DFT-PBEsol run on triclinic gold aluminum gallium telluride (Au4AlGa3Te8) (space group P1), on the lattice of Ag4AlGa3Te8 (remark: doubtful: the gap is so narrow that the bands may be inverted) finished: directionally averaged hole effective mass (harmonic mean) = 0.363 m₀
DFT-r2SCAN run on orthorhombic CdZn3SeTe3 (space group Amm2) finished: directionally averaged hole effective mass (harmonic mean) = 0.234 m₀
HSE06+D3(BJ) run on rhombohedral C4Cl3CoO4Ge (space group R3), at 1.5 GPa (remark: doubtful) finished: directionally averaged hole effective mass (harmonic mean) = 6.897 m₀
DFT-r2SCAN run on NaAlSe2 (space group I-42d) finished: directionally averaged hole effective mass (harmonic mean) = 0.622 m₀
DFT (LDA) run on triclinic mercury gallium bromide (HgGaBr4) (space group P-1) finished: directionally averaged hole effective mass (harmonic mean) = 1.206 m₀
rev-vdW-DF2 run on rhombohedral SnGe3Se2Te2 (space group R3m), -0.75% uniaxial strain along [1-100] (remark: doubtful) finished: directionally averaged hole effective mass (harmonic mean) = 0.190 m₀
DFT-PBEsol run on rhombohedral strontium potassium fluoride (SrK6F8) (space group R-3) (remark: doubtful) finished: directionally averaged hole effective mass (harmonic mean) = 6.995 m₀
DFT-r2SCAN run on rhombohedral AlZn2SbO6 (space group R3) finished: directionally averaged hole effective mass (harmonic mean) = 2.465 m₀
SCC-DFTB+LJ (tight binding) run on n-butane (C4H10), at 1 GPa (remark: doubtful) finished: directionally averaged hole effective mass (harmonic mean) = 4.443 m₀
DFT-PBEsol run on monoclinic Si3CO8 (space group C2) (remark: doubtful) finished: directionally averaged hole effective mass (harmonic mean) = 5.655 m₀
DFT-PBEsol run on lonsdaleite Si (remark: doubtful: the gap is so narrow that the bands may be inverted) finished: directionally averaged hole effective mass (harmonic mean) = 0.263 m₀; vs experimental value: Si (phase not stated): hole mass = 0.16 m_e (smallest effective mass)
DFT (LDA) run on monoclinic potassium lithium zinc oxide (KLiZn3O4) (space group Cm), +1.5% biaxial strain in the (001) plane finished: directionally averaged hole effective mass (harmonic mean) = 1.110 m₀
DFT-r2SCAN run on rhombohedral YTaNi2Sn2 intermetallic (space group R3m) finished: directionally averaged hole effective mass (harmonic mean) = 0.662 m₀
DFT (LDA) run on tetragonal Bi2O2Se (space group I4/mmm), -0.75% uniaxial strain along [100] (remark: doubtful: the gap is so narrow that the bands may be inverted) finished: directionally averaged hole effective mass (harmonic mean) = 0.428 m₀; vs experimental value: unstrained Bi2O2Se (I4/mmm): hole mass = 0.3 m_e (single crystal, transverse, ARPES)
DFT-r2SCAN run on trigonal MgCd3SSe3 (space group P3m1), -1.5% biaxial strain in the (0001) plane finished: directionally averaged hole effective mass (harmonic mean) = 0.375 m₀, elastic strain energy = 3.666 meV/atom, average in-plane normal stress (+ tensile, − compressive) = -1.332 GPa
DFT-r2SCAN run on orthorhombic potassium magnesium fluoride (KMg2F5) (space group Immm) (remark: doubtful) finished: directionally averaged hole effective mass (harmonic mean) = 3.583 m₀
DFT-r2SCAN run on tetragonal ScTaN2O (space group P4mm) (remark: doubtful) finished: directionally averaged hole effective mass (harmonic mean) = 0.620 m₀
r2SCAN+D3(BJ) run on triclinic C8H7ClO2Ru (space group P-1) (remark: doubtful) finished: directionally averaged hole effective mass (harmonic mean) = 7.775 m₀
BEEF-vdW run on trigonal strontium magnesium lithium arsenide (Sr3Mg2Li2As4) (space group P-3m1) finished: directionally averaged hole effective mass (harmonic mean) = 0.310 m₀
DFT-r2SCAN run on K4TaNb3N8 (space group P-4) finished: directionally averaged hole effective mass (harmonic mean) = 0.993 m₀, median energy of optical excitations = 5.344 eV
DFT-PBEsol run on tetragonal strontium lead oxide (Sr4PbO5) (space group I4/mmm) finished: directionally averaged hole effective mass (harmonic mean) = 0.235 m₀
DFT-PBEsol run on orthorhombic scandium indium oxide (ScInO3) (space group Pmn2_1) (remark: doubtful) finished: directionally averaged hole effective mass (harmonic mean) = 2.575 m₀
r2SCAN+D3(BJ) run on orthorhombic C5H7Br2N5 (space group Pnma), on the lattice of C5H7Cl2N5 finished: directionally averaged hole effective mass (harmonic mean) = 1.639 m₀
DFT-PBEsol run on orthorhombic Cs2Na2NiPdSe4 (space group Pmm2) finished: directionally averaged hole effective mass (harmonic mean) = 1.605 m₀